Simulation summary

According to r2SCAN meta-GGA, Sc2Mn3Ni (R-3m) has a bulk modulus B of 76 GPa.
According to r²SCAN+rVV10, Pd2Au2MoTe5 (P1) has a ρ of 9.57 g cm⁻³, a ΔE vs. competing phases of 51 meV atom⁻¹, a cohesive energy (E_coh) of 3.72 eV atom⁻¹ and an electronic DOS g(EF) of 0.27 per eV per atom.
According to HSE06 hybrid DFT, CrVO4-type VInO4 has a theoretical smallest valence-to-conduction band separation at the same k-point of 4.70 eV.
At the r²SCAN+U level, Ni7Fe22O40 (P2) shows a mean atomic volume of 10.6 Å3/atom.
At the r2SCAN meta-GGA level, MgCuZn3 (R-3m) shows a ρ of 6.39 g cm⁻³ and a cohesive energy (E_coh) of 2.10 eV atom⁻¹.
At the r2SCAN meta-GGA level, Ag3VO4 (R3c) shows an E_form of -1.23 eV atom⁻¹.
According to r²SCAN+U, V3MgO4 (Pm-3m) has an E_form of -2.34 eV atom⁻¹.
According to r²SCAN+rVV10, Y2SbO5 (P1) has a mean atomic volume of 13.7 Å3/atom.
In experiments on GaCuO2 (Pna21), the volume is 11.90 Å³/atom (293 K, diffraction). According to r²SCAN+U+rVV10, wurtzite-derived β-GaCuO2 has a mean atomic volume of 11.7 Å3/atom.
According to r2SCAN meta-GGA, In2CuPt3 (P6/mmm) has a ρ of 12.51 g cm⁻³, a ΔE vs. competing phases of 198 meV atom⁻¹, a cohesive energy (E_coh) of 4.59 eV atom⁻¹ and an electronic DOS g(EF) of 0.67 per eV per atom.
At the r2SCAN meta-GGA level, InHf3N5 (P63/mmc) shows an E_form of -1.22 eV atom⁻¹.
At the r²SCAN+rVV10 level, Ti4CO2 (R-3m) shows a mean atomic volume of 10.9 Å3/atom.
At the r2SCAN meta-GGA level, Zr5O3 (Cm) shows a net spin moment of 0.00 μ_B/atom.
According to r2SCAN meta-GGA, ReBeN3 (C2/m) has a bulk modulus B of 74 GPa.
Experiment gives Mg2SiO4 (Fd-3m) a density of 3549 kg/m³, or 3.549 g/cm³ (spinel). According to r²SCAN+rVV10, Mg2SiO4 (Fd-3m) has a ρ of 3.59 g cm⁻³, a ΔE vs. competing phases of 45 meV atom⁻¹ and a cohesive energy (E_coh) of 5.92 eV atom⁻¹.
At the r²SCAN+rVV10 level, SnCoNiCuS4 (P-421m) shows a theoretical electronic band gap of 0.00 eV.
At the r²SCAN+rVV10 level, PbBaGe (P2/m) shows an E_form of -0.59 eV atom⁻¹.
At the r2SCAN meta-GGA level, CuYBaO3 (C2/m) shows a mean atomic volume of 16.8 Å3/atom.
At the r²SCAN+U+rVV10 level, NdNi2SbO6 (P63/m) (remark: 4f moments left out) shows a largest atomic magnetic moment of 1.68 μ_B, a net magnetization of 0.00 T and an energy change from FM to the most stable non-FM ordering of -9 meV per magnetic atom.
At the GGA-PBEsol level, Ti5Fe2GeC5 (P4/mmm) shows an E_form of -0.71 eV atom⁻¹.
According to r2SCAN meta-GGA, NiLa2N2(211) (I4/mmm) (spin-restricted) has a surface formation energy of 1.08 J/m2.
At the r2SCAN meta-GGA level, GaMn3Nb2 (P63/mmc) shows a net spin moment of 0.00 μ_B/atom.
At the r2SCAN meta-GGA level, AgLa (P21/m) (spin-restricted) shows a ρ of 7.17 g cm⁻³, a cohesive energy (E_coh) of 3.66 eV atom⁻¹ and an electronic DOS g(EF) of 0.715 per eV per atom.
At the r²SCAN+rVV10 level, CrSiTeO7 (P-1) shows a ρ of 4.28 g cm⁻³, a ΔE vs. competing phases of 96 meV atom⁻¹ and a cohesive energy (E_coh) of 5.01 eV atom⁻¹.
According to r2SCAN meta-GGA, CoFeTi2Si (C2/m) has an E_form of -0.50 eV atom⁻¹.
At the r²SCAN+rVV10 level, Ti2SnO6 (Pbcn) shows a net spin moment of 0.00 μ_B/atom.
At the r²SCAN+rVV10 level, CrAlO4F (Pnnm) shows a mean atomic volume of 14.3 Å3/atom.
At the r2SCAN meta-GGA level, MoMgO4 (F-43m) shows a ρ of 1.97 g cm⁻³, a ΔE vs. competing phases of 69 meV atom⁻¹ and a cohesive energy (E_coh) of 5.54 eV atom⁻¹.
According to r2SCAN meta-GGA, Fe4MnTi(111) (F-43m) has a surface formation energy of 2.29 J/m2.
At the r2SCAN meta-GGA level, Ni2MnYAs2 (P-3m1) shows an energy gain ΔE of the spin-spiral (SS) state vs. the lowest collinear state of 0.0 meV per magnetic atom, a twist rate of the spin spiral of 0 ° per nm and a departure from collinearity between the closest mutually rotated neighbouring moments in the spiral of 0.00 degrees.
At the r2SCAN meta-GGA level, Fe5Mn2(011) (P-1) shows a vacuum work function of 4.59 eV.
At the GW (G0W0 from r²SCAN) level, V2BaO2F8 (P-1) shows a theoretical electronic band gap of 7.68 eV.